Sc$_2$Pd$_2$Ag(100) slab (P4/mbm), d$_{slab}$ = 3.7 Å by SOGGA (remark: doubtful: it includes the strain energy of another functional's geometry) → surface energy per unit area 1.65 J/m²
UBi$_2$O$_6$ (P-3m1) by r2SCAN → volume 13.9 A^3/atom
Al2TeSe4 (I4/m), Cl substituting for Se, 1 in 16 by PBEsol → ΔE$_{sub}$ 0.18 eV
BaSr$_3$Zr$_4$O$_{12}$ (Pm), tin atom occupying a zirconium lattice site (site 1 of 2), 1 out of 8 by r2SCAN → cell length a 5.835 Å, b 8.245 Å, cell length c 5.849 Å, average distance from the impurity site to the 6 nearest atoms 2.075 Å, relative change in volume per atom -0.546 %
magnesium hexafluorozirconate (Fm-3m) by HISS → computed largest spacing between adjacent energy levels near the Fermi level 10.44 eV, computed energy gap between occupied and unoccupied states 10.44 eV
La$_3$In$_2$Ga$_2$(010) slab (C2/m), d$_{slab}$ = 6.2 Å by PBEsol → density of states within about 0.2 eV of the Fermi energy 1.005 states/eV per atom
perovskite calcium titanate (Pnma), silver atom occupying a titanium lattice site, 1 out of 8 by HSE06 (remark: doubtful: it includes the strain energy of another functional's geometry) → ΔE$_{sub}$ 12.80 eV
Rb$_2$MgHF$_3$, slab model of the (100) surface, approximately 10 Å in thickness, {100}-oriented in the parent tetragonal frame, cesium in place of the outermost rubidium by PBEsol → ionization potential 4.18 eV
WMoRh2 (Pmm2) by r²SCAN+SOC → density of states within about 0.4 eV of the Fermi energy 0.754 states/eV per atom
ZnIn2GeN4 (I-42m), Ag substituting for Zn, 1 in 4 by r2SCAN → cell length a 4.846 Å, cell length c 9.264 Å, average distance from the impurity site to the 4 nearest atoms 2.235 Å, relative change in volume per atom 1.611 %
GaAl$_4$P$_2$As$_3$(11-20) slab (R3m), d$_{slab}$ = 4.0 Å by PET-OMAD-S (machine-learned potential) → surface energy per unit area 0.71 J/m²
La$_4$YSe$_5$(001) slab (I4/m), d$_{slab}$ = 11.9 Å by r²SCAN+SOC (remark: doubtful) → density of states within about 0.2 eV of the Fermi energy 0.578 states/eV per atom
SnS2 (Fd-3m), Mo substituting for Sn, 1 in 16 by HSE06 → cell length a 10.41 Å, average distance from the impurity site to the 6 nearest atoms 2.461 Å, relative change in volume per atom -0.318 %
ScRh$_2$NiB (P4/mmm) by HSE12 → density of states within about 0.4 eV of the Fermi energy 0.045 states/eV per atom
D03 Fe$_3$Ge by PBEsol → cell length a 5.632 Å [experiment: Fe3Ge (Fm-3m): a = 5.77 Å (nanostructure, HAADF-STEM)]
LuRhSn (P31m), neutral lutetium vacancy, 27-atom supercell by PBEsol → density of states within about 0.4 eV of the Fermi energy 0.577 states/eV per atom
InZr$_4$SiC$_2$ (P$\bar{6}$m2, no. 187), (11$\bar{2}$0) facet, 5.0 Å thick film by HSE06 → density of states within about 0.2 eV of the Fermi energy 0.502 states/eV per atom
indium(III) chloride, free-standing 2D crystal by HSEsol → ionization potential 9.12 eV
CaPd3V4O12 (Im-3), Ga substituting for V, 1 in 8 by PBEsol+DMFT → largest local d moment surviving at long times in the paramagnet 0.825 Bohr magnetons, maximum short-time (τ = 0) d-shell moment 1.623 Bohr magnetons
MnNiSe$_2$O$_8$ (P-3m1) by DD-RSH-CAM (remark: not the ground state) → computed largest spacing between adjacent energy levels near the Fermi level 5.696 eV, computed energy gap between occupied and unoccupied states 5.696 eV, max. atomic spin moment m$_s$ 4.641 Bohr magnetons
Sc$_3$Zn$_9$Al$_2$ (C2/m), lutetium atom occupying a scandium lattice site (12-fold site), 1 out of 6 by r2SCAN → density of states within about 0.4 eV of the Fermi energy 0.402 states/eV per atom
tricobalt boride(100) slab (Pnma), d$_{slab}$ = 7.6 Å by HSE06 → density of states within about 0.2 eV of the Fermi energy 0.200 states/eV per atom, electron spin polarization in an energy window around E$_F$ 7.81 %, max. atomic spin moment m$_s$ 2.138 Bohr magnetons
ordered In$_{0.5}$Ga$_{0.5}$Sb (C222) by r2SCAN → cell length a 3.133 Å, b 24.18 Å, cell length c 8.107 Å
Cd4SSe2Te (I-42m), (100) surface, 15.3 Å film by HSE06 (remark: doubtful: the cell's symmetry or starting geometry may have kept it from a lower structure) → ionization potential 5.02 eV
wolframite InTaO4 (P2/c), H substituting for O (next to 1 In and 2 Ta), 6.25% H by HSE06 → computed largest spacing between adjacent energy levels near the Fermi level 4.554 eV, computed energy gap between occupied and unoccupied states 0.000 eV
Ti2Ge (P4/nmm) by PBEsol → formation energy from the elements -0.66 eV per atom
Sr$_2$MgS$_3$ (P-3m1), neutral lithium interstitial defect, 24-atom supercell by HSE06 → computed largest spacing between adjacent energy levels near the Fermi level 3.422 eV, computed energy gap between occupied and unoccupied states 0.000 eV
Sc3InAl4N8 (Pm), neutral N vacancy (site 2 of 8), 48-atom cell by HSE06 → computed largest spacing between adjacent energy levels near the Fermi level 1.382 eV, computed energy gap between occupied and unoccupied states 0.955 eV, cell spin magnetic moment 1 Bohr magnetons, max. atomic spin moment m$_s$ 0.102 Bohr magnetons
L21 HfNi$_2$Al, neutral aluminum-on-nickel antisite, vs. pure elements, 32 atoms/cell by HSE06 (remark: doubtful: it includes the strain energy of another functional's geometry) → energy of formation 0.82 eV
CsLi$_2$YBr$_6$ (P1), cadmium atom occupying a lithium lattice site (site 2 of 2), 1 out of 6 by HSE06 → cell length a 7.285 Å, b 7.757 Å, cell length c 8.075 Å, average distance from the impurity site to the 4 nearest atoms 2.969 Å, relative change in volume per atom 2.371 %
NaBi$_2$TaO$_6$ (R3), molybdenum atom occupying a tantalum lattice site, 1 out of 4 by r²SCAN+D3(BJ) → cell spin magnetic moment 1 Bohr magnetons
Ta$_2$W$_2$MoN$_5$ (P-6m2), neutral nitrogen vacancy (next to 3 Mo and 3 W), 40-atom supercell by r2SCAN → density of states within about 0.4 eV of the Fermi energy 0.319 states/eV per atom